Simulation summary

hybrid DFT (HSE06) gives α-GeTe (R3m, no. 160) (uniaxial [1-100] strain of -1%) a calculated minimum vertical band gap of 1.032 eV, an E<sub>strain</sub> of 0.616 meV/atom and an axial stress under uniaxial loading (tensile positive) of -0.709 GPa.

DFT (r2SCAN) gives BaZn3Al (I4mm) a density ρ of 5.343 g cm⁻³, an average nearest-neighbor distance of 2.806 Å, a lattice parameter along the a axis of 4.585 Å, a c-axis lattice parameter of 10.66 Å and a ⟨d<sub>NN</sub>⟩ (Ba site, 16-fold coordination) of 3.515 Å.

PBEsol+D3 gives SrCu<sub>2</sub>O<sub>2</sub> (I4<sub>1</sub>/amd, no. 141) (uniaxial [001] strain of -1%) an E<sub>strain</sub> of 0.745 meV/atom and an axial stress under uniaxial loading (tensile positive) of -1.747 GPa.

PET-MAD-S 1.6 (machine-learned potential) gives Hf<sub>8</sub>Rh<sub>2</sub>AgAu (I4/mmm, no. 139) ((110) plane strained biaxially by -2%) a lowest ω<sub>opt</sub>(Γ) (< 0 if imaginary) of 45.42 cm^-1.

DFT-PBEsol gives Sc<sub>2</sub>MoC<sub>2</sub> (C2/c, no. 15) (remark: without LO-TO splitting) an ω<sub>max</sub>(Γ) of 714 cm^-1.

r²SCAN+D3(BJ)-ATM gives CaPt<sub>3</sub>Al<sub>2</sub> (P6/mmm, no. 191) a mean atomic volume of 17.5 Å3/atom.

hybrid DFT (HSE06) gives Y<sub>3</sub>PdIn<sub>2</sub> (P-3m1, no. 164) a bulk modulus B<sub>0</sub> of 70 GPa.

r²SCAN+D3(BJ)-ATM predicts that VSnO<sub>4</sub> (Cmmm, no. 65) has a magnetic moment per atom of 0.17 μB/atom.

DFT (r2SCAN) predicts that BaS3 (P-421m) (+1.5% biaxial strain in the (001) plane) has an E<sub>strain</sub> of 2.690 meV/atom and an average of the two in-plane principal stresses (tension taken as positive) of 1.228 GPa.

DFT (r2SCAN) gives hcp Hf (P63/mmc) (-0.5% biaxial strain in the (10-10) plane) a mean atomic volume of 22.2 Å3/atom. In experiments on unstrained Hf (P63/mmc), the volume is 22.38 Å³/atom (diffraction).

AM05 gives CaHgI2 (R-3m) an electron effective mass of 0.94 m_e.

DFT (r2SCAN) gives Mg3Zn5S8 (P3m1) a lattice parameter along the a axis of 3.878 Å, a c-axis lattice parameter of 25.42 Å, a density ρ of 3.291 g cm⁻³ and an average nearest-neighbor distance of 2.356 Å.

rVV10 gives NS (P2<sub>1</sub>/c, no. 14) (under 1.5 GPa pressure) (remark: without LO-TO splitting) an ω<sub>max</sub>(Γ) of 904 cm^-1.

DFT (LDA) gives KCdP (P-6m2) a harmonic mean of the directional hole effective masses of 0.197 m_e.

DFT (LDA) gives TiCu2Ga (Fm-3m) a density of states within about 0.2 eV of the Fermi energy of 0.403 states/eV per atom and a mean Fermi velocity ⟨v<sub>F</sub>⟩ of 5.114 10⁵ m/s.

MACE-MPA-0 (machine-learned potential) gives Ta<sub>3</sub>Co<sub>2</sub>In<sub>3</sub> (P-62m, no. 189) a lowest ω<sub>opt</sub>(Γ) (< 0 if imaginary) of 72.74 cm^-1.

HSEsol gives ZrTi3C2 (Pm) a mean atomic volume of 13.8 Å3/atom.

DFT (r2SCAN) gives GaAl<sub>3</sub>As<sub>3</sub>Sb (Cm, no. 8) a lowest ω<sub>opt</sub>(Γ) (< 0 if imaginary) of 61.40 cm^-1.

DFT (LDA) gives MgPb<sub>2</sub>ZnSe<sub>4</sub> (P-42m, no. 111) (remark: doubtful: it includes the strain energy of another functional's geometry) an enthalpy of formation of -0.51 eV/atom.

DFT-PBEsol gives AlIn<sub>3</sub>O<sub>6</sub> (R3, no. 146) an electron effective mass of 0.21 m_e.

BLYP gives V<sub>4</sub>AuC<sub>2</sub>S (P-6m2, no. 187) a density of states within about 0.2 eV of the Fermi energy of 0.706 states/eV per atom.

HISS gives GeC<sub>2</sub>Si<sub>5</sub> (I-4, no. 82) a calculated band-gap energy of 1.55 eV.

PET-MAD-S 1.6 (machine-learned potential) gives Si<sub>3</sub>Ge<sub>3</sub>N<sub>8</sub> (R-3m, no. 166) a bulk modulus B<sub>0</sub> of 280 GPa.

PET-MAD-S 1.6+D3(BJ) (machine-learned potential) predicts that MgZnO<sub>2</sub> (R3m, no. 160) (under 5 GPa pressure) has a mean atomic volume of 11.3 Å3/atom.

DFT (r2SCAN) gives NbCu<sub>2</sub>Pt (P4/mmm, no. 123) a density of states within about 0.2 eV of the Fermi energy of 1.076 states/eV per atom, a mean Fermi velocity ⟨v<sub>F</sub>⟩ of 3.428 10⁵ m/s, a Drude plasma energy ħω_p averaged over directions of 5.767 eV, an ω<sub>p</sub> (basal plane) of 6.202 eV, a ρ<sub>0λ</sub> averaged over transport directions of 6.436 10⁻¹⁶ Ω m² and a ρλ figure of merit for basal-plane transport of 5.819 10⁻¹⁶ Ω m².

WC predicts that SbTaO4 (I41/a) has a harmonic mean of the directional hole effective masses of 1.061 m_e.

HSE06+D3(BJ) predicts that HfSnPtSe<sub>6</sub> (R3, no. 146) has an enthalpy of formation of -0.74 eV/atom.

DFT-PBEsol gives V<sub>2</sub>MoP<sub>3</sub> (R32, no. 155) an enthalpy of formation of -0.87 eV/atom.

DFT-PBEsol gives CdHgBe<sub>4</sub>S<sub>6</sub> (P3m1, no. 156) (remark: without LO-TO splitting) an ω<sub>max</sub>(Γ) of 641 cm^-1.

r²SCAN+rVV10 gives BaSrW<sub>2</sub>O<sub>8</sub> (I-4, no. 82) an enthalpy of formation of -2.90 eV/atom.

DFT (LDA) gives Cu<sub>3</sub>NbSe<sub>2</sub>Te<sub>2</sub> (Cmm2, no. 35) a calculated minimum vertical band gap of 1.427 eV.

TASK gives CsNaHgTe<sub>2</sub> (I-4m2, no. 119) a calculated minimum vertical band gap of 1.316 eV.